Ti2Se (Pnnm): theory against experiment

Volume: lab: 16.46 Å³/atom (diffraction) | calculated: PBEsol 15.74 Å³/atom; r2SCAN 16.22 Å³/atom; r2SCAN+rVV10 16.08 Å³/atom